Calculated properties

Formula & Space group & Case & Functional & Remark & Result & observed \\
\hline
CaC2N2S2 & C2/c, no. 15 & - & DD-PBE0 & - & theoretical largest eigenvalue gap in the neighborhood of the Fermi level 5.601 eV; theoretical energy separation between the highest filled and lowest empty states 5.601 eV & - \\
Rb2PdHg2Cl8 & C2/m & - & optB88-vdW & - & theoretical largest eigenvalue gap in the neighborhood of the Fermi level 1.493 eV; theoretical energy separation between the highest filled and lowest empty states 1.493 eV & - \\
magnesium orthovanadate (Mg3V2O8) & Cmce, no. 64 & ruthenium atom occupying a vanadium lattice site (Ru(V)), substitution level 1/4 & HSE06 & - & theoretical largest eigenvalue gap in the neighborhood of the Fermi level 1.791 eV; theoretical energy separation between the highest filled and lowest empty states 1.791 eV; total spin moment per cell 1 μ_B; largest atomic spin magnetic moment 0.513 μ_B & undoped Mg3V2O8 (Cmce): optical gap = 3.85 eV (fundamental absorption boundary, optical absorption) \\
IGZO (InGaZnO4) & R3m, no. 160 & lead atom occupying an indium lattice site (Pb(In)), substitution level 1/4 & AM05 & doubtful & theoretical largest eigenvalue gap in the neighborhood of the Fermi level 0.629 eV & undoped InGaZnO4 (R-3m): band gap = 3.27 eV (powder, optical gap) \\
magnesium metavanadate (MgV2O6) & C2/m, no. 12 & scandium atom occupying a vanadium lattice site (Sc(V)), substitution level 1/6 & GGA-PBEsol & - & theoretical largest eigenvalue gap in the neighborhood of the Fermi level 1.741 eV; theoretical energy separation between the highest filled and lowest empty states 0.061 eV & - \\
Ga8NP7 & R3, no. 146 & - & HSE06 & - & theoretical largest eigenvalue gap in the neighborhood of the Fermi level 0.505 eV; theoretical energy separation between the highest filled and lowest empty states 0.505 eV & - \\
LiBC2O4F2 & Cmcm, no. 63 & neutral oxygen vacancy (V(O)) (site 1 of 2), 40-atom simulation cell & HSE06 & - & theoretical largest eigenvalue gap in the neighborhood of the Fermi level 3.616 eV; theoretical energy separation between the highest filled and lowest empty states 3.616 eV & - \\
Na2FrAsS4 & I-42m, no. 121 & phosphorus atom occupying a sulfur lattice site (P(S)), substitution level 1/16 & r²SCANh & - & theoretical largest eigenvalue gap in the neighborhood of the Fermi level 1.646 eV; theoretical energy separation between the highest filled and lowest empty states 1.646 eV; total spin moment per cell 1 μ_B; largest atomic spin magnetic moment 0.364 μ_B & - \\
chalcopyrite copper indium diselenide & I-42d, no. 122 & zinc atom occupying a copper lattice site (Zn(Cu)), substitution level 1/10 & HSE06 & - & theoretical largest eigenvalue gap in the neighborhood of the Fermi level 0.649 eV; theoretical energy separation between the highest filled and lowest empty states 0.000 eV & undoped CuInSe2 (chalcopyrite, I-42d): band gap = 1.04 eV (single crystal, 300 K, spectroscopic ellipsometry) \\
GaTl2LiF6 & P-3m1, no. 164 & neutral thallium vacancy (V(Tl)), 30-atom simulation cell & GW (G0W0 from r²SCAN) & - & theoretical largest eigenvalue gap in the neighborhood of the Fermi level 3.796 eV; theoretical energy separation between the highest filled and lowest empty states 3.270 eV & - \\
K2ScTlCl6 & R3 & Sr substituting for K (site 1 of 2), 1 in 8 & DSH & - & theoretical largest eigenvalue gap in the neighborhood of the Fermi level 5.318 eV; total spin moment per cell 1 μ_B; largest atomic spin magnetic moment 0.222 μ_B & - \\
Cd2Mg2STe3 & C2, no. 5 & bismuth atom occupying a tellurium lattice site (Bi(Te)) (site 2 of 2), substitution level 1/12 & DD-r²SCANH & - & theoretical largest eigenvalue gap in the neighborhood of the Fermi level 1.265 eV; theoretical energy separation between the highest filled and lowest empty states 1.265 eV; total spin moment per cell 1 μ_B; largest atomic spin magnetic moment 0.352 μ_B & - \\
Al3Ga3InN7 & R3m, no. 160 & neutral nitrogen vacancy (V(N)) (site 2 of 7), 42-atom simulation cell & HSE06 & - & theoretical largest eigenvalue gap in the neighborhood of the Fermi level 1.686 eV; theoretical energy separation between the highest filled and lowest empty states 0.000 eV & - \\
Ge2As2Te5 & P-3m1, no. 164 & cadmium atom occupying a germanium lattice site (Cd(Ge)), 25% Cd doping & r²SCAN0 & - & theoretical largest eigenvalue gap in the neighborhood of the Fermi level 1.161 eV; theoretical energy separation between the highest filled and lowest empty states 1.161 eV & - \\
Re2STe3 & P-1 & Cl substituting for S, 1 in 6 & HSE06+D3(BJ) & - & theoretical largest eigenvalue gap in the neighborhood of the Fermi level 0.742 eV; theoretical energy separation between the highest filled and lowest empty states 0.000 eV & - \\
Mg2Zn2S3Te & Cm & Al substituting for Mg (next to 2 S and 2 Te), 12.5% Al & MS1 & - & theoretical largest eigenvalue gap in the neighborhood of the Fermi level 2.122 eV; theoretical energy separation between the highest filled and lowest empty states 0.000 eV & - \\
Cd2BeSeTe2 & Imm2, no. 44 & neutral cadmium on the tellurium site (Cd(Te)) (next to 4 Cd), 30-atom simulation cell & r²SCAN & - & theoretical largest eigenvalue gap in the neighborhood of the Fermi level 1.341 eV; theoretical energy separation between the highest filled and lowest empty states 1.341 eV & - \\
RbBr4 & P1, no. 1 & - & LDA & - & theoretical largest eigenvalue gap in the neighborhood of the Fermi level 1.782 eV; theoretical energy separation between the highest filled and lowest empty states 1.782 eV & - \\
NaSeAsS & Cc, no. 9 & - & GGA-PBEsol & - & theoretical largest eigenvalue gap in the neighborhood of the Fermi level 0.858 eV; theoretical energy separation between the highest filled and lowest empty states 0.858 eV & - \\
TiNaCsO3 & Cmcm, no. 63 & - & HSE06 & - & theoretical largest eigenvalue gap in the neighborhood of the Fermi level 5.241 eV; theoretical energy separation between the highest filled and lowest empty states 5.241 eV & - \\
Tl3TeO3F3 & R3 & In substituting for Tl (next to 3 F and 3 O), 1 in 9 & LDA & - & theoretical largest eigenvalue gap in the neighborhood of the Fermi level 1.109 eV; theoretical energy separation between the highest filled and lowest empty states 1.109 eV & - \\
molybdenum oxytrichloride (MoOCl3) & C2, no. 5 & nitrogen atom occupying an oxygen lattice site (N(O)), substitution level 1/6 & HSE06 & doubtful & theoretical largest eigenvalue gap in the neighborhood of the Fermi level 1.544 eV & - \\
Al5PSb4 & R3m & Zn substituting for Al (site 1 of 5), 1 in 20 & HSE06 & - & theoretical largest eigenvalue gap in the neighborhood of the Fermi level 1.282 eV; theoretical energy separation between the highest filled and lowest empty states 0.000 eV & - \\
cubic calcium metasilicate perovskite & Pm-3m, no. 221 & - & PBEsol+D3(BJ) & - & theoretical largest eigenvalue gap in the neighborhood of the Fermi level 3.996 eV; theoretical energy separation between the highest filled and lowest empty states 3.996 eV & - \\